{"formula": "cubic magnesium peroxide", "case": "substitutional Cd on the Mg site (CdMg), substitution level 1/16", "xc": "sX-LDA", "calculated widest band gap in the vicinity of the Fermi level [eV]": 5.874, "calculated highest occupied to lowest unoccupied eigenvalue gap [eV]": 5.874, "experimental value": "MgO2 (Pa-3): optical gap 4.41 eV (nanostructure, UV-Vis absorption)"}
{"formula": "iron germanide Fe₂Ge", "case": "(101̄0)-cut slab, ca. 11 Å thick, outermost iron exchanged for platinum", "xc": "DFT-HSE06", "average DOS within approximately ±0.2 eV of the Fermi level [states/eV per atom]": 0.342, "spin polarization near the Fermi level [%]": -8.88, "maximum site-projected spin moment [Bohr magnetons]": 3.133}
{"formula": "LaYCu2Si2", "case": "(11-20) film, about 8 Å thick (on the ordered crystal's own axes)", "xc": "DFT-r2SCAN", "calculated band gap [eV]": 0.00}
{"formula": "yttrium lutetium scandium oxide YLuSc₂O₆", "sg": "No. 146", "xc": "DD-RSH-CAM", "calculated widest band gap in the vicinity of the Fermi level [eV]": 7.705, "calculated highest occupied to lowest unoccupied eigenvalue gap [eV]": 7.705}